formula; space group; case; method; remark; result; observed
rhombohedral Zn4KP3; R-3m; (11-20) surface, 10.0 Å thin film; HSE06 hybrid DFT; -; calculated smallest direct gap 1.475 eV; -
monoclinic ordered Cd0.75Zn0.25Se0.75Te0.25; Cm; (010) surface, 8.6 Å thin film; HISS; -; calculated smallest direct gap 2.761 eV; -
diamond cubic Si; Fd-3m; (311) surface, 9.8 Å film, hydrogen-capped; HSE06 hybrid DFT; -; "calculated smallest direct gap 2.127 eV; surface energy relative to the bulk and H2 molecules 0.345 J/m²"; bulk Si (Fd-3m): smallest direct gap 3.4 eV (298 K, at Γ)
rhombohedral Al2In3N2P3; R3m; (11-20) surface, 5.7 Å thin film; HSE12; -; calculated smallest direct gap 1.967 eV; -
orthorhombic-I HfO2; -; (010) surface, 15.0 Å thin film; GGA-PBEsol; -; calculated smallest direct gap 3.915 eV; bulk HfO2 (monoclinic, P21/c): smallest direct gap 5.61 eV (powder, 300 K, diffuse reflectance)
cubic AlRuNbMg; F-43m; -; HSE06 hybrid DFT; -; calculated smallest direct gap 1.674 eV; -
tetragonal WLiRbO4; I-4; (100) surface, 14.4 Å thin film; HSE06 hybrid DFT; -; calculated smallest direct gap 5.848 eV; -
orthorhombic SbPS4; C2221; (110) surface, 5.4 Å thin film; DFT-LDA; -; calculated smallest direct gap 2.199 eV; -
orthorhombic AgScSrSSe2; Cmcm; (110) surface, 7.7 Å thin film; r2SCAN meta-GGA; -; calculated smallest direct gap 2.014 eV; -
hexagonal YH3O3; P63/m; -; SCAN; -; calculated smallest direct gap 4.294 eV; -
rhombohedral BiKTe2; R-3m; -; r2SCAN meta-GGA; -; calculated smallest direct gap 1.632 eV; -
BiF2Cl; Cmcm; (001) surface, 14.3 Å film; HSEsol; -; calculated smallest direct gap 4.504 eV; -
rhombohedral AlCdSbSe; R3m; (11-20) surface, 6.5 Å thin film; r2SCAN meta-GGA; -; calculated smallest direct gap 1.305 eV; -
tetragonal TlIO4; I41/a; (100) surface, 8.8 Å thin film; r²SCAN+SOC; -; calculated smallest direct gap 2.247 eV; -
orthorhombic Al2InNP2; Imm2; (100) surface, 7.5 Å thin film; HSE06 hybrid DFT; -; calculated smallest direct gap 2.495 eV; -
tetragonal Sr2Sb2Te; I4/mmm; (101) surface, 12.5 Å thin film; HSE06 hybrid DFT; -; calculated smallest direct gap 0.325 eV; -
rhombohedral AlCuSe2; R3m; (11-20) surface, 9.9 Å thin film; HSEsol; -; calculated smallest direct gap 1.511 eV; bulk AlCuSe2 (I-42d): band gap 2.74 eV (single crystal, 77 K, photoreflectance A exciton)
tetragonal ZnMg5O6; P-4m2; (110) surface, 7.9 Å thin film; r2SCAN meta-GGA; -; calculated smallest direct gap 2.539 eV; -
tetragonal ordered CdS0.2Te0.8; I-4m2; -; HLE16; -; calculated smallest direct gap 1.563 eV; -
YSc2N3; P4/nmm; -; HSE06 hybrid DFT; -; calculated smallest direct gap 0.987 eV; -
monoclinic Bi2SO6; C2/c; (001) surface, 15.6 Å thin film; HSE06 hybrid DFT; -; calculated smallest direct gap 4.539 eV; -
rhombohedral ordered MgSe0.5Te0.5; R-3m; (11-20) surface, 6.0 Å thin film; r2SCAN meta-GGA; -; calculated smallest direct gap 0.410 eV; -
MgAgCl3; P-31m; -; GGA-PBEsol; -; calculated smallest direct gap 3.162 eV; -
monoclinic ordered SnS1.6Se0.4; C2/m; isolated sheet, 1L; HSE12+SOC; -; calculated smallest direct gap 2.060 eV; -
CsYSnCl6; P312; (11-20) surface, 3.6 Å film; HSE06 hybrid DFT; -; calculated smallest direct gap 4.014 eV; -
rhombohedral ScGeBiTe4; R3m; -; vdW-DF2; -; calculated smallest direct gap 0.743 eV; -
orthorhombic Sc2Te3; Immm; -; r2SCAN meta-GGA; -; calculated smallest direct gap 0.879 eV; -
tetragonal ordered In0.8Ga0.2P; I-4m2; (100) surface, 8.2 Å thin film; HSE06 hybrid DFT; -; calculated smallest direct gap 1.977 eV; bulk In0.8Ga0.2P (alloy, F-43m): band gap 1.54 eV (single crystal, 300 K, direct, absorption)
rhombohedral SbAt3; R-3; isolated sheet, 1L; rVV10; -; calculated smallest direct gap 1.776 eV; -
tetragonal ZnLiPO4; I-4; (100) surface, 7.1 Å thin film; vdW-DF3-opt1; -; calculated smallest direct gap 3.931 eV; -
NaCd4P3; R-3m; -; TM; doubtful: the gap is so narrow that the bands may be crossed or inverted; calculated smallest direct gap 0.107 eV; -
CsRbHOCl; Cm; -; r²SCAN+D4; -; calculated smallest direct gap 3.866 eV; -